Task: estimate the DFT (r2SCAN) result for CoAlSi (Pnma).
Answer: crystal density 4.754 g/cc, average nearest-neighbour interatomic distance 2.311 Å, lattice parameter a 7.577 Å, b 3.850 Å, lattice constant c 5.460 Å and avg. NN distance at the Si site (10 neighbors) 2.559 Å

Task: estimate the DFT-PBEsol result for AlP (P63/mmc).
Answer: crystal density 2.479 g/cc, average nearest-neighbour interatomic distance 2.345 Å, lattice parameter a 4.062 Å, lattice constant c 5.432 Å and avg. NN distance at the P site (5 neighbors) 2.494 Å
As measured, AlP (cubic, F-43m) has a density of 2.4 g/cm³ (300 K).

Q: What does DFT (r2SCAN) give for HgMg2S2Te (P3m1)?
A: The crystal density is 4.542 g/cc, the average nearest-neighbour interatomic distance is 2.529 Å, the lattice parameter a is 4.236 Å, the lattice constant c is 20.75 Å and the avg. NN distance at the Mg site (4 neighbors) is 2.564 Å.

Task: estimate the r²SCAN+D3(BJ) result for niobium cadmium iodide (NbCdI4) (No. 12) (remark: doubtful: the cells may be in different spin or electronic states, so their differences needn't come from the stated change).
Answer: crystal density 5.849 g/cc, average nearest-neighbour interatomic distance 2.858 Å, lattice parameter a 14.96 Å, b 3.892 Å, lattice constant c 7.773 Å and lattice parameter β (conventional cell) 116.6 °

Q: What does DFT (r2SCAN) give for ZrIr intermetallic (No. 123)?
A: The crystal density is 13.30 g/cc, the average nearest-neighbour interatomic distance is 2.861 Å, the lattice parameter a is 3.110 Å, the lattice constant c is 3.659 Å and the avg. NN distance at the Zr site (12 neighbors) is 2.944 Å.

Q: What does DFT (r2SCAN) give for Sc4PtAu2Ga (R-3m)?
A: The crystal density is 9.235 g/cc, the average nearest-neighbour interatomic distance is 2.840 Å, the lattice parameter a is 4.741 Å, the lattice constant c is 23.24 Å and the avg. NN distance at the Au site (14 neighbors) is 3.103 Å.

Task: estimate the DFT (r2SCAN) result for VCu intermetallic (No. 123).
Answer: crystal density 7.699 g/cc, average nearest-neighbour interatomic distance 2.518 Å, lattice parameter a 2.518 Å, lattice constant c 3.895 Å and avg. NN distance at the Cu site (12 neighbors) 2.598 Å

Task: estimate the DFT (r2SCAN) result for BaSrZrTaO6 (No. 129).
Answer: crystal density 7.048 g/cc, average nearest-neighbour interatomic distance 2.192 Å, lattice parameter a 5.823 Å and lattice constant c 8.241 Å

Q: What does DFT (r2SCAN) give for V11Mn intermetallic (No. 71)?
A: The crystal density is 6.574 g/cc, the average nearest-neighbour interatomic distance is 2.530 Å, the lattice parameter a is 4.175 Å, the b is 5.929 Å, the lattice constant c is 12.56 Å and the avg. NN distance at the Mn site (8 neighbors) is 2.517 Å.

Task: estimate the hybrid DFT (HSE06) result for SnPb2STe2 (No. 15).
Answer: crystal density 7.315 g/cc, average nearest-neighbour interatomic distance 3.062 Å, lattice parameter a 7.716 Å, b 13.32 Å, lattice constant c 7.712 Å and lattice parameter β (conventional cell) 109.9 °

Q: What does DFT-PBEsol give for ThCr2Si2-type BaRu2As2 (I4/mmm)?
A: The crystal density is 7.846 g/cc, the average nearest-neighbour interatomic distance is 2.615 Å, the lattice parameter a is 4.145 Å, the lattice constant c is 12.05 Å and the avg. NN distance at the Ru site (4 neighbors) is 2.411 Å.
In the lab, BaRu2As2 (I4/mmm) shows a = 4.152, c = 12.25 Å (ThCr2Si2-type tetragonal, 300 K, powder XRD).

Q: What does DFT (r2SCAN) give for Co2Pt5Ir3Si5 (R3m)?
A: The crystal density is 13.01 g/cc, the average nearest-neighbour interatomic distance is 2.411 Å, the lattice parameter a is 3.668 Å, the lattice constant c is 59.48 Å and the avg. NN distance at the Ir site (8 neighbors) is 2.627 Å.

Task: estimate the DFT (r2SCAN) result for NaLiZrF6 (P312).
Answer: crystal density 3.550 g/cc, average nearest-neighbour interatomic distance 2.049 Å, lattice parameter a 5.176 Å, lattice constant c 4.742 Å and avg. NN distance at the Zr site (6 neighbors) 2.026 Å

Task: estimate the r²SCAN+rVV10 result for ZrMoSe2Te2 (No. 164).
Answer: crystal density 6.522 g/cc, average nearest-neighbour interatomic distance 2.684 Å, lattice parameter a 3.671 Å, lattice constant c 26.19 Å and avg. NN distance at the Mo site (6 neighbors) 2.676 Å

Task: estimate the DFT (r2SCAN) result for niobium tin arsenide (NbSnAs) (No. 129).
Answer: crystal density 7.947 g/cc, average nearest-neighbour interatomic distance 2.716 Å, lattice parameter a 3.836 Å, lattice constant c 8.135 Å and avg. NN distance at the Sn site (8 neighbors) 2.836 Å

Task: estimate the r²SCAN+rVV10 result for Ba2CoO2Cl2 (No. 139).
Answer: crystal density 5.264 g/cc, average nearest-neighbour interatomic distance 2.485 Å, lattice parameter a 4.167 Å, lattice constant c 15.86 Å and avg. NN distance at the Ba site (4 neighbors) 2.724 Å